Computed values

- FeB-type YNi: BEEF-vdW mean atomic volume 20.5 Å³/atom; vs experimental value: volume 20.34 Å³/atom (diffraction)
- CuAs2O4 (P42/mbc): BEEF-vdW unit cell dimension a 9.166 Å, c-axis length 5.688 Å; vs experimental value: a = 8.59, c = 5.56 Å (diffraction)
- half-Heusler TiCoSb: revTPSS magnetization M 0.00 Bohr magnetons per atom
- full-Heusler Co₂TiGa: HSE06+D3 mean atomic volume 12.1 Å³/atom; vs experimental value: volume 12.50 Å³/atom (diffraction)
- tolbachite (CuCl₂): SCAN mean atomic volume 22.4 Å³/atom; vs experimental value: volume 21.92 Å³/atom (diffraction)
- Ag₅SbS₄ (Cmc2₁, no. 36), at the r²SCAN equilibrium geometry: B3LYP (remark: it relaxed far from the starting structure) calculated band-gap energy 1.92 eV; vs experimental value: band gap 1.6 eV (stephanite)
- cubic BaZrO₃ (Pm3̄m, no. 221): HSEsol mean atomic volume 14.4 Å³/atom; vs experimental value: volume 14.73 Å³/atom (diffraction)
- LaNiC₂ (Amm2, no. 38): r2SCANh unit cell dimension a 3.999 Å, lattice parameter b 4.524 Å, c-axis length 6.126 Å; vs experimental value: a = 3.956, b = 4.563, c = 6.204 Å (on the paper's own axes)
- rhombohedral LaAlO₃: vdW-DF-cx mean atomic volume 10.9 Å³/atom; vs experimental value: volume 10.85 Å³/atom (diffraction)
- δ-MoN (P6₃mc, no. 186): PBE+U (remark: in its own antiferromagnetic order) magnetization M 0.00 Bohr magnetons per atom
- rock-salt SrTe: r2SCANh mean atomic volume 37.7 Å³/atom
- Pb₅S₂I₆ (C2/m, no. 12): revPBE+D3 heat of formation -0.62 eV/atom
- Ba₂GdInTe₅ (Cmc2₁, no. 36): r2SCAN meta-GGA heat of formation -1.57 eV/atom
- A15 V₃Ge (Pm3̄n, no. 223): r2SCAN meta-GGA heat of formation -0.38 eV/atom; vs experimental value: formation enthalpy -141.2 kJ/mol, or -0.3659 eV/atom (cubic, 298 K)
- TlAsSe₂ (P2₁/c, no. 14): optB86b-vdW mean atomic volume 27.4 Å³/atom; vs experimental value: volume 27.29 Å³/atom (293 K, diffraction)
- wolframite-type FeWO₄: r2SCAN0 mean atomic volume 11.1 Å³/atom; vs experimental value: volume 11.66 Å³/atom (diffraction)
- Tl2S (R3), on the r2SCAN+rVV10 structure: G0W0 from PBE calculated minimum direct energy gap 1.54 eV; vs experimental value: band gap 1.12 eV (anti-CdI2-type superstructure, optical absorption)
- chalcopyrite CuInS₂ (I4̄2d, no. 122): HSE06 hybrid DFT unit cell dimension a 5.550 Å, c-axis length 11.199 Å; vs experimental value: a = 5.523, c = 11.12 Å
- Na₆Si₃OS₈ (P2₁/c, no. 14): r2SCAN meta-GGA heat of formation -1.38 eV/atom
- KPb₂Cl₅ (P2₁/c, no. 14): BLYP rigidity modulus μ of the isotropic aggregate 4.84 GPa, isotropic Young's modulus 12.2 GPa, orientation-averaged Poisson's ratio 0.261, elastic constant C11 7.0 GPa, elastic constant C12 4.9 GPa, elastic constant C13 6.9 GPa; vs experimental value: shear modulus 11 GPa (G44, approximate), Young's modulus 27 GPa (E3, approximate)
- magnesite (MgCO3) (R-3c): PBE0 calculated band-gap energy 7.97 eV
- B2 TmZn: OFR2 mean atomic volume 20.7 Å³/atom; vs experimental value: volume 21.70 Å³/atom (diffraction)
- NdB₆ (Pm3̄m, no. 221): PBE+D3 heat of formation -0.49 eV/atom; vs experimental value: formation enthalpy -327 kJ/mol, or -0.484 eV per atom (at 298 K)
- CeCu₂Si₂ (I4/mmm, no. 139): DFT (PBEsol) bulk modulus B_0 129 GPa; vs experimental value: bulk modulus 125 GPa
- β-Ge₃N₄: BEEF-vdW unit cell dimension a 8.139 Å, c-axis length 3.120 Å; vs experimental value: a = 8.038, c = 3.074 Å (β)
- γ'-MoC (P6₃/mmc, no. 194): r2SCAN+D3 unit cell dimension a 3.005 Å, c-axis length 10.587 Å; vs experimental value: a = 2.932, c = 10.97 Å (γ′, hexagonal, x-ray diffraction)
- zvyagintsevite (Pd₃Pb): rVV10 mean atomic volume 17.9 Å³/atom; vs experimental value: volume 16.16 Å³/atom (diffraction)
- Mg₂Cu (Fddd, no. 70): SCAN mean atomic volume 17.5 Å³/atom; vs experimental value: volume 18.22 Å³/atom (diffraction)
- Co₃Al₂Si₃O₁₂ garnet: DFT (PBE) unit cell dimension a 11.556 Å; vs experimental value: a = 11.46 Å (diffraction)
- Cs₂CuCl₄ (Pnma, no. 62): r2SCAN+D3 site-resolved spin magnetic moment of Cu 0.58 Bohr magnetons
- Nd2Te3 (Pnma): r2SCAN0 mean atomic volume 32.9 Å³/atom; vs experimental value: volume 31.72 Å³/atom (153 K, diffraction)
- B2 RhAl: MACE-MPA-0 (a learned potential that was trained on PBE), at its own relaxed structure and not DFT's heat of formation -1.10 eV/atom; vs experimental value: formation enthalpy -212.7 kJ/mol (powder, direct synthesis calorimetry)